ordered ZrVSi0.5Ge0.5 [I4mm, tetragonal] by LDA → mean density of states in a window of roughly ±0.2 eV centred on E_F 0.599 states/eV per atom
C7H6Cl4N2O2 [Cc, monoclinic], at 4 GPa by PET-OMat-S+D3(BJ) (machine-learned potential) → cell volume per atom 11 Å3/atom; vs expt.: C7H6Cl4N2O2 (Cc) at ambient pressure: volume = 13.28 Å³/atom (295 K, diffraction)
NbSn3Se6Te2 [P3m1, trigonal] by rev-vdW-DF2 → ΔE_f -0.2 eV/atom
GeSe [Pmma, orthorhombic] by HSE06+D3(BJ) (remark: doubtful: it includes the strain energy of another functional's geometry) → ΔE_f -0.2 eV/atom; vs expt.: GeSe (Pnma): formation enthalpy = -50.3 kJ/mol, or -0.26066 eV/atom (298.15 K)
ordered Zr0.5Ti0.5Hf2TaGe2 [Pmm2, orthorhombic] by vdW-DF → mean density of states in a window of roughly ±0.4 eV centred on E_F 0.702 states/eV per atom
Sn2BO3Br [P321, trigonal] by GGA-PBEsol → cell volume per atom 19 Å3/atom
CrMoRu6 [P-6m2, hexagonal] by GGA-PBEsol → mean density of states in a window of roughly ±0.2 eV centred on E_F 1.052 states/eV per atom
delta-VPO5, uniaxial [001] strain of +2% by r²SCAN+D3(BJ) → calculated smallest direct gap 2.080 eV
HoAs2O4I [P4/mmm, tetragonal] by GGA-PBEsol → calculated E_g 0.0 eV
Co7Ni3 [C2/m] by N12 → net spin moment 1.3 μB/atom
PbCd4S5 [I4/mmm, tetragonal] by HSE → mean density of states in a window of roughly ±0.2 eV centred on E_F 0.036 states/eV per atom
Li2SnF6 [P321], +2% biaxial strain in the (10-10) plane, other dimensions held by evGW0@r²SCAN → calculated smallest direct gap 10.70 eV